Calculated properties

crystal & space group & theory & remark & formation energy from the elements [eV/atom] & experiment \\
\hline
SnAu & Pm-3m & HSE & - & 0.05 & SnAu (P63/mmc): formation enthalpy -30.5 kJ/mol (at 273 K, by metal solution calorimetry) \\
TlInF₆ & R3̄ & RPA@r²SCAN & - & -2.25 & - \\
O1-NiO₂ & - & MS0 & doubtful: it includes the strain energy of another functional's geometry & -1.00 & - \\
CsLiZnS₂ & I4̄m2 & HSE & - & -1.25 & - \\
TlInSn₂Bi₂ & P1 & GGA-PBEsol & - & 0.03 & - \\
Ag₃Cu₇ & C2/m & r²SCAN & - & 0.11 & - \\
Ga₄N₂AsSb & P4̄m2 & SCAN & doubtful: it includes the strain energy of another functional's geometry & 0.01 & - \\
LiCu₂TaSeS₃ & Ima2 & AM05 & doubtful: it includes the strain energy of another functional's geometry & -0.75 & - \\
AgIn3Sb2Te2 & P-4m2 & SCAN+rVV10 & - & -0.20 & - \\
Ca₂YSe₃ & P3̄m1 & HSE & - & -2.12 & - \\
Mg₄Li₃Ge & R3̄m & rMS-RPBEl & - & -0.09 & - \\
Ba₆Bi₃S₂ & I4/mmm & HSE & - & -1.40 & - \\
Zn5In2S8 & I-4m2 & r²SCAN & - & -0.89 & - \\
Nb₂Ti₂BiSb & I4mm & PET-MAD-S 1.6 (machine-learned potential) & - & -0.12 & - \\
Pd₂Si₃ & P6₃/mmc & HSE & - & -0.36 & - \\
BaMgZn₅P₂ & P4/mmm & HSE & doubtful: it includes the strain energy of another functional's geometry & -0.32 & - \\